First-principles data

formula; symmetry; case; measured; theory; calculated bandgap energy [eV]
Ca4 O5 S3 Sn2; No. 6; +1% biaxial strain in the (001) plane; -; HSE; 1.88
Ag2CO3; P21/m; -; band gap = 2.36 eV (monoclinic, powder, UV-vis diffuse reflectance); DD-r2SCANH; 2.85